Calculated properties

InCuGa2Te4 (I-42m) by HSE06 hybrid DFT → calculated band gap 0.0 eV
orthorhombic Ga₃Co₅ (Cmmm, orthorhombic) by r2SCAN meta-GGA (remark: doubtful: it includes the strain energy of another functional's geometry) → ΔHf -0.1 eV atom⁻¹
monoclinic In₆Te₂S (C2/m, monoclinic) by mBEEF (remark: doubtful: it includes the strain energy of another functional's geometry) → ΔHf -0.2 eV atom⁻¹
cubic MoCoBa₂O₆ (Fm3̄m, cubic) by GGA-PBEsol → average volume per atom 13 A^3/atom [measured: volume = 13.22 Å³/atom (diffraction)]
Heusler InNi₂U, +3.6% biaxial strain in the (001) plane by r2SCAN meta-GGA (remark: without LO-TO splitting) → top zone-centre optical mode 168 cm⁻¹
tetragonal ZrBaN₂ (P4/nmm, tetragonal), +3% uniaxial strain along [001] by DSH → calculated band gap 2.5 eV [measured: unstrained ZrBaN2 (P4/nmm): band gap = 1.97 eV (polycrystal, optical absorption edge)]
orthorhombic Co₂MnCrZr₂ (Cmcm, orthorhombic) by PET-OMat-S (machine-learned potential) → compression modulus 146 GPa
K2UO4 (Cmmm) by HSE06 hybrid DFT → calculated band gap 4.0 eV
monoclinic ordered Rb₁.₅K₀.₅CuSb (Pm, monoclinic), -3.6% uniaxial strain along [100] by GLLB-SC → me* 0.58 m_0
tetragonal Al₅Co₄Fe (P4/mmm, tetragonal) by MGGAC → calculated band gap 0.0 eV
orthorhombic Ni₅Co₄Fe₃ (Pmm2, orthorhombic), +1.5% biaxial strain in the (001) plane, other dimensions held by GGA-PBEsol → density of states within about 0.4 eV of the Fermi energy 0.923 states/eV per atom, spin polarization near EF -46.80 %, highest spin moment of any atom 2.725 μB, strain energy Es 6.801 meV per atom, average in-plane normal stress (+ tensile, − compressive) 6.913 GPa
tetragonal CdBe₄Te₅ (I4̄m2, tetragonal) by GGA-PBEsol → average volume per atom 24 A^3/atom
monoclinic In₃AlP₃Bi (Pm, monoclinic) by r2SCAN meta-GGA → average volume per atom 27 A^3/atom
MnCu5 (Cmmm) by r2SCAN meta-GGA → total magnetic moment per atom 0.7 μ_B/atom
monoclinic SbOCl₃ (C2/m, monoclinic) by r2SCAN+D3(BJ) → average first-shell bond length around the Cl site 2.842 Å
NaK3ZrSe2S2 (Cmm2) by GGA-PBEsol → average volume per atom 51 A^3/atom
trigonal GaNiCo₈Ti₂ (P3m1, trigonal) by r2SCAN meta-GGA (remark: doubtful) → calculated band gap 0.0 eV
tetragonal PbTaBa₂O₆ (P4/mmm, tetragonal) by optB86b-vdW (remark: doubtful: it includes the strain energy of another functional's geometry) → ΔHf -2.6 eV atom⁻¹
rhombohedral ZrKTe₂ (R3m, rhombohedral) by PET-OMat-S (machine-learned potential) → arithmetic mean of the Voigt and Reuss shear moduli 17.69 GPa, modulus of elasticity (Hill average) 44.95 GPa, C11 53.62 GPa, C12 19.26 GPa, C13 22.84 GPa, C33 57.43 GPa
trigonal Mg₂HgS₃ (P3m1, trigonal) by PBE0 → calculated band gap 2.7 eV
Ni4In5 (I4/mmm) by r2SCAN+rVV10 → density of states within about 0.2 eV of the Fermi energy 0.521 states/eV per atom
monoclinic K₄HClBr₂ (P2/m, monoclinic) by GGA-PBEsol → Debye temperature from elastic constants 201.7 K
rhombohedral perovskite CuLaO₃, -1% uniaxial strain along [11-20] by LAK → density of states within about 0.2 eV of the Fermi energy 0.241 states/eV per atom
tetragonal Ga₃Co₄Cr (P4/mmm, tetragonal), at 4 GPa by DFT-LDA → total magnetic moment per atom 0.4 μ_B/atom [measured: CoCr0.25Ga0.75 (alloy) at ambient pressure: saturation moment per atom = 0.35 μB (0 K, quenched, bulk magnetic measurements)]
tetragonal Sn₂Ag₆Sr (P4/mmm, tetragonal) by SevenNet-l3i5 (machine-learned potential) (remark: doubtful: it relaxed to a cell whose proportions differ from the given one's by over 8%) → compression modulus 54 GPa
BaScPd2Sb2 (P-3m1) by r2SCAN meta-GGA → ΔHf -1.1 eV atom⁻¹
Ta2NbB6 (R-3m) by PET-OMat-S (machine-learned potential) → frequency of the lowest Γ-point optical mode (negative values denote imaginary frequencies) 135.8 cm⁻¹
tetragonal NiPd₂SiGe₂ (P4̄m2, tetragonal) by MACE-MPA-0 (machine-learned potential) → arithmetic mean of the Voigt and Reuss shear moduli 29.78 GPa, modulus of elasticity (Hill average) 82.88 GPa, C11 146.7 GPa, C12 136.1 GPa, C13 103.2 GPa, C33 168.4 GPa
dimorphite (As₄S₃) by CHGNet 0.3.0+D3(BJ) (machine-learned potential) (remark: doubtful: it relaxed to a cell whose proportions differ from the given one's by over 8%) → average volume per atom 21 A^3/atom [measured: volume = 26.28 Å³/atom (diffraction)]
trigonal TiMo₂WSe₈ (P3m1, trigonal), +3.6% uniaxial strain along [11-20] by HSE06+D3(BJ) → density of states within about 0.4 eV of the Fermi energy 0.084 states/eV per atom, strain energy Es 13.05 meV per atom, axial stress under uniaxial loading (tensile positive) 5.833 GPa
C4H5N2O3P (P21/c), at 3 GPa by DFT-LDA → me* 2.13 m_0
hexagonal ZnAg₄Sr (P6̄m2, hexagonal) by rMS-RPBEl (remark: doubtful) → density of states within about 0.2 eV of the Fermi energy 0.448 states/eV per atom